First-principles data

Experiment gives NiZr (Cmcm) a formation enthalpy of -101 kJ/mol (298 K, direct synthesis calorimetry).
Task: estimate the DFT (PBE) result for CrB-type NiZr.
Answer: ΔE$_f$ -0.5 eV/atom

Q: What does DFT (r2SCAN) give for the Ga$_2$In$_3$As$_5$ (11$\bar{2}$0) surface (space group No. 8) (4.2 Å film)?
A: The ionization potential (IP) is 5.4 eV.

Q: What does PET-OMat-S (machine-learned potential) give for PtTaSi$_2$ (space group No. 31)?
A: The ΔE$_f$ is -0.4 eV/atom.

Q: What does WC give for the LiNa$_3$I$_4$ (10$\bar{1}$0) surface (space group No. 166) (3.9 Å film)?
A: The EA is 2.2 eV.

Q: What does DFT (PBE) give for selenium incorporated on the sulfur sublattice (next to 2 Mo and 1 Ti) in ReMo$_2$TiS$_8$ (space group No. 25) (1 in 16)?
A: The density of states N(E) averaged over approximately E$_F$ ± 0.4 eV is 0.445 states/eV per atom.

Task: estimate the DFT-LDA result for a (111)-oriented film of Co (about 10 Å thick) (remark: doubtful: a missing or small moment may come from starting with too little spin, or none).
Answer: workfunction 5.6 eV

Task: estimate the DFT (PBEsol) result for the neutral aluminum self-interstitial in AlN (48-atom cell) (remark: doubtful: the moment doesn't fit the electron count, so bands are partly filled on this k-mesh).
Answer: total spin moment per cell 0.852 μB and largest local magnetic moment (spin contribution) 0.033 μB

Task: estimate the PBE0@PBE result for Mg2Hg2ZnTe5 (space group Cm).
Answer: computed min. direct gap 2.146 eV